DFT results

At the DFT-r2SCAN level, MgCd2HgS4 (P3m1, #156) shows a directionally averaged hole effective mass (harmonic mean) of 0.371 m₀.
At the DFT-r2SCAN level, cubic Laves phase MgZn2 ((001) plane strained biaxially by -2%) shows a density of 5.505 g cm⁻³, a mean nearest-neighbor separation of 2.668 Å, a min. Zn–1NN distance of 2.520 Å, a maximum distance from Zn to its first-shell neighbors of 2.563 Å and an out-of-plane strain ε⊥ for the (001) orientation of 1.324 %. Experiment gives unstrained MgZn2 (η', distorted Ni2In (B8_2) type, P21/m) a density of 4.34 g/cm³ (density from lattice constants, precipitate in Al-Zn-Mg alloy, electron diffraction).
According to DFT (LDA), TiTaNb2Ir8 (R3m, #160) (remark: doubtful: it includes the strain energy of another functional's geometry) has an E_f of -0.23 eV/atom.
At the GFN1-xTB (tight binding) level, GeSi14C (P3m1, #156) (remark: without LO-TO splitting) shows a highest-frequency Γ mode without LO–TO splitting of 645 cm⁻¹.
At the DFT-PBEsol level, MgSeO4 (Cmcm, #63) (using the MgSO4 cell parameters) shows a mean nearest-neighbor separation of 1.706 Å and an average nearest-neighbor distance at the 4-coordinate Se site of 1.650 Å.
According to GFN1-xTB (tight binding), a sheet of ZrSSe (remark: without LO-TO splitting) has a highest-frequency Γ mode without LO–TO splitting of 271 cm⁻¹.
According to DFT-PBEsol, CuAg (Pm-3m, #221) has an E_f of 0.12 eV/atom.
At the DFT-PBE level, PbHg4S5 (Imm2, #44) shows a maximum distance from S to its first-shell neighbors of 2.896 Å.
According to r²SCAN+D4, Mg2ZnO3 (P-3m1, #164) (uniaxially strained by +0.8% along [0001]) has a lowest optical phonon frequency at Γ (imaginary shown as negative) of 140.5 cm⁻¹, an average high-frequency dielectric constant of 3.453, a static refractive index n(0) averaged over directions of 1.858 and an optical anisotropy Δn (ne − no) of -0.012.
At the DFT-PBEsol level, NaAgO (I4/mmm, #139) (initial space group I-4m2) shows a lowest optical phonon frequency at Γ (imaginary shown as negative) of 55.95 cm⁻¹, an average high-frequency dielectric constant of 4.670 and a static refractive index n(0) averaged over directions of 2.161.
At the DFT-PBE level, GaAlB2As4 (Pmm2, #25) (remark: doubtful: it includes the strain energy of another functional's geometry) shows an E_f of 0.45 eV/atom.
At the revTPSS level, CoRuNiSi6 (P3m1, #156) (remark: doubtful: it includes the strain energy of another functional's geometry) shows an E_f of -0.44 eV/atom.
According to rev-vdW-DF2, InB5N3P3 (P-6m2, #187) has a density of 2.977 g cm⁻³, a mean nearest-neighbor separation of 1.812 Å, a lattice constant a of 3.138 Å, a lattice parameter c of 19.87 Å and an average nearest-neighbor distance at the 3-coordinate In site of 1.812 Å.
At the DFT-r2SCAN level, cubic perovskite SrFeO3 shows a volume of 11.3 A^3/atom.
According to revPBE, NbTaV2O8 (Pm, #6) ((001) plane strained biaxially by +1.5%) has a mean density of states in a window of roughly ±0.4 eV centred on EF of 0.381 states/eV per atom, a spin polarization P close to the Fermi level of 78.71 % and a largest local magnetic moment (spin contribution) of 1.825 μB.
According to EAM (force field), ZrCuPb2 (P4/nmm, #129) ((001) plane strained biaxially by +3.6%) (remark: doubtful: it relaxed to a cell whose proportions differ from the given one's by over 8%) has an energy difference ΔE with respect to the unstrained lattice of 12.52 meV/atom and an average in-plane stress (tensile positive) of 2.167 GPa.
According to DFT (LDA), spinel MgAl2S4 has a volume of 18.5 A^3/atom. Experimentally, MgAl2S4 (Pnma) has a volume of 19.10 Å³/atom (diffraction).
According to PBE+D3(BJ), purple plague (AuAl2) (Fm-3m) (-1.6% uniaxial strain along [001]) has a mean density of states in a window of roughly ±0.2 eV centred on EF of 0.300 states/eV per atom, a ⟨vF⟩ of 10.83 10⁵ m/s, an energy difference ΔE with respect to the unstrained lattice of 0.998 meV/atom and a uniaxial stress σ (positive in tension) of -1.187 GPa.
At the optB86b-vdW level, Sr3BPO3 (P6_3/mmc, #194) shows a calculated band gap Eg of 2.11 eV.
According to DFT-PBEsol, In2Ga3P2As3 (Imm2, #44) (uniaxially strained by -4.5% along [001]) has a directionally averaged hole effective mass (harmonic mean) of 0.092 m₀, an energy difference ΔE with respect to the unstrained lattice of 10.10 meV/atom and a uniaxial stress σ (positive in tension) of -2.826 GPa.
At the DFT-r2SCAN level, ZrZn3 (Fm-3m, #225) shows a lowest optical phonon frequency at Γ (imaginary shown as negative) of 139.7 cm⁻¹.
At the PBE+D3 level, Mg3P2 (P-3m1) shows an E_f of -0.71 eV/atom. Experiment gives Mg3P2 (Ia-3) a formation enthalpy of -464.42 kJ/mol, or -0.96269 eV/atom (298 K).
At the non-SCC DFTB (tight binding) level, SiO2 (P6222) (-1.5% biaxial strain in the (10-10) plane) shows an energy difference ΔE with respect to the unstrained lattice of 3.979 meV/atom and an average in-plane stress (tensile positive) of -3.278 GPa.
At the PET-MAD-S 1.6 (machine-learned potential) level, Cd5HgS3Te3 (P3m1, #156) shows an E_f of -0.56 eV/atom.
At the DFT-PBEsol level, CaBrCl (P2/m) (-2.4% biaxial strain in the (001) plane) (remark: doubtful) shows an out-of-plane strain ε⊥ for the (001) orientation of 2.415 %.
According to DFT-r2SCAN, WRu3O8 (Pmmm) (+0.5% biaxial strain in the (001) plane) has a volume of 10.8 A^3/atom.
According to r²SCAN+rVV10, PbGeSSe (Pmn2_1, #31) (using the SnGeSSe cell parameters) has a calculated minimum vertical band gap of 1.126 eV.
At the DFT-PBEsol level, In3Al3N2Sb4 (P3m1) shows a mean density of states in a window of roughly ±0.4 eV centred on EF of 0.203 states/eV per atom.
At the DFT-PBEsol level, hcp Pb (P6_3/mmc, #194) shows an ab-plane ρ × λ of 8.816 10⁻¹⁶ Ω m², a bulk resistivity × MFP, c direction of 7.679 10⁻¹⁶ Ω m², a Poisson's ratio νH in the Hill approximation of 0.389, an isotropic aggregate VP of 2.315 km s⁻¹, a polycrystalline shear wave velocity of 0.985 km s⁻¹ and a θD from the mean sound velocity of 106.8 K. Experiment gives Pb (Fm-3m) a longitudinal speed of sound of 2050 m/s, a transverse speed of sound of 700 m/s, or 0.7 km/s (293 K) and a Debye temperature of 105 K (low-temperature value). Experiment gives Pb (fcc, Fm-3m) a Poisson's ratio of 0.44.
According to DFT-PBE, ScGaTe2H2 (Pmm2, #25) has a calculated band gap Eg of 0.00 eV.
According to DFT-r2SCAN, Ru4CoNiAl6 (Cmmm, #65) has a net magnetization of 0.06 μ_B/atom.
At the DFT-PBEsol level, a two-dimensional structure of ZrSe2 (uniaxially strained by +2.4% along a shortest lattice vector, transverse dimensions unchanged) shows a calculated band gap Eg of 0.40 eV.